Computed values

* CaBaSi (space group #62), (201) surface: DFT-r2SCAN surface energy per unit area 0.65 J m-2
* Rb2BaCl6 (space group P-1): r²SCAN+rVV10 shear modulus 8 GPa, Young's modulus 22 GPa
* PbRb2O2 (space group #2): r²SCAN+rVV10 mass per unit volume 5.57 g/cm^3, decomposition energy (negative if stable) -13 meV per atom, E_coh 3.48 eV per atom
* Mg2AgCd8 (space group P4/mmm), (112) surface: DFT-r2SCAN electron work function 3.92 eV
* CrSmTeO6 (space group #163): r²SCAN, quasi-harmonic to first order α_V/3 at 300 K (r2SCAN) 3.9 ppm/K, mean α_L (r²SCAN, 300–1000 K) 5.2 ppm/K, Grüneisen γ (300 K, r²SCAN) 0.75, isochoric temperature derivative of pressure at 300 K from r2SCAN 1.78 MPa/K
* VCdO3 (space group #62), (211) surface: DFT-r2SCAN surface energy per unit area 0.92 J m-2
* BaPo (space group Fm-3m): DFT-HSE06 calculated E_g^dir 2.54 eV
* Sn2Ti (space group #70), (111) surface: DFT-r2SCAN surface energy per unit area 0.98 J m-2
* angelellite (Fe4O11As2), transition: Néel: HSE06 fit to orders, Monte Carlo T_N (HSE06, fit to magnetic configurations) 71 K
* TlNaS3 (space group #36): G0W0 from r²SCAN calculated smallest vertical QP gap minus fundamental QP gap (G₀W₀ without e–h interaction) 0.03 eV
* HgGd2O4 (space group #164): DFT-HSE06 atomic volume 16.6 A^3/atom
* C4H4N8 (space group P21/c): DFT-r2SCAN atomic volume 10.9 A^3/atom; vs measured: volume 10.18 Å³/atom (100 K, diffraction)